formula; space group; system; functional; remark; result; lab value
trigonal Cs₃RbK₂Sb₂; P3m1; -; DFT-PBEsol; doubtful: the gap is so narrow that the bands may be inverted; orientationally averaged effective hole mass (harmonic average) 1.185 m_0; -
MoPd2; R-3m; (0001) surface, 13.4 Å film; DFT-PBEsol; -; surface energy per unit area 1.35 J/m²; -
monoclinic In₃GaAl₃N₇; Cm; Y substituting for In (site 1 of 3), 1/6 substitution; DD-PBE0; -; "computed largest energy gap near the Fermi level 2.427 eV; computed E_gap (HOMO-LUMO) 2.427 eV"; -
RbAmCO5; P63/mmc; -; DFT-PBEsol; -; maximum local spin moment 3.328 μ_B; -
monoclinic FePSe; P2₁/c; -; DFT-HSE06; -; average volume per atom 14.1 A^3/atom; -
tetragonal Sr₂Pt₃AgSn₄; P-4m2; Pd substituting for Pt (4-fold site), 1/12 substitution; DFT-PBEsol; -; substitutional energy 0.04 eV; -
tetragonal SrPdSn₃; I4mm; Zr substituting for Sr, 1/5 substitution; DFT-HSE06; -; electronic density of states near the Fermi level (within about 0.4 eV) 0.313 states/eV per atom; -
hexagonal Sc₃Hf₂Sb₃; P6₃/mcm; -; DFT-r2SCAN; -; "a 8.467 Å; lattice constant c 5.791 Å"; -
trigonal BaLaAl₂Ge₂; P-3m1; -; DFT-r2SCAN; -; "a 4.292 Å; lattice constant c 9.771 Å"; -
triclinic Ni₁₂P₅; P-1; neutral native P interstitial, supercell size: 34 atoms, chemical potential limit: P-rich; DFT-PBEsol; -; formation enthalpy 2.07 eV; -
Mg8Au3Bi2; Cmmm; (010) surface, 14.6 Å film; DFT-HSE06; -; workfunction 4.47 eV; -
monoclinic SrPd₃Si; C2/m; Pt substituting for Pd (12-fold site), 1/18 substitution; HSE03; -; electronic density of states near the Fermi level (within about 0.4 eV) 0.326 states/eV per atom; -
cubic CuRh₂O₄; -; -; WC; -; "electronic density of states near the Fermi level (within about 0.4 eV) 0.912 states/eV per atom; near-EF spin polarization -12.22 %; maximum local spin moment 0.151 μ_B"; CuRh2O4 (tetragonally distorted spinel, I41/amd): ordered moment 0.56 μB (powder, for Cu, 4 K, neutron scattering)
monoclinic Bi₅SbSe₃Te₆; Cm; -; r²SCAN+D4; doubtful: it includes the strain energy of another functional's geometry; heat of formation -0.31 eV per atom; -
YMnSiN; -; film with its surfaces parallel to the (100) planes, around 7 Å in thickness, indices relative to the ordered structure's axes, outermost Mn exchanged for Co; HISS; doubtful: this k-mesh is coarse for a metal; workfunction 3.30 eV; -
zinc-blende InP; F-43m; Pd substituting for In, 1 in 16; DFT-r2SCAN; -; substitutional energy 1.99 eV; -
cubic NiSeS; P2₁3; -; r²SCAN+rVV10; -; electronic density of states near the Fermi level (within about 0.4 eV) 0.687 states/eV per atom; -
tetragonal In₅P₂As₃; I-4m2; -; DFT-r2SCAN; -; average volume per atom 27.4 A^3/atom; -
tetragonal Pd₇CuAs₂; I4/mmm; (100) surface, 4.0 Å thin film; DFT-PBEsol; -; workfunction 4.72 eV; -
monoclinic Mg₂C₃; C2/m; -; DFT-r2SCAN; -; "a 4.774 Å; b lattice parameter 4.678 Å; lattice constant c 5.009 Å"; a = 4.831, b = 4.7 Å (synchrotron powder X-ray diffraction, on the paper's own axes)
K3ScH6; C2/m; -; PET-MAD-S 1.6 (machine-learned potential); -; highest Gamma-point phonon wavenumber of the calculated cell 1448 1/cm; -
tetragonal Cs₃PdH₅; P4/mbm; neutral H-site vacancy (6-fold site), supercell size: 36 atoms, reference: pure elements; DFT-HSE06; doubtful: it includes the strain energy of another functional's geometry; formation enthalpy 0.99 eV; -
tetragonal La₄PdNi; P4/mcc; (101) surface, 4.7 Å thin film; HSE03; -; computed VBM–CBM gap 0.00 eV; -
Cr2InCl6; P-31m; -; DFT-HSE06; -; maximum local spin moment 3.399 μ_B; -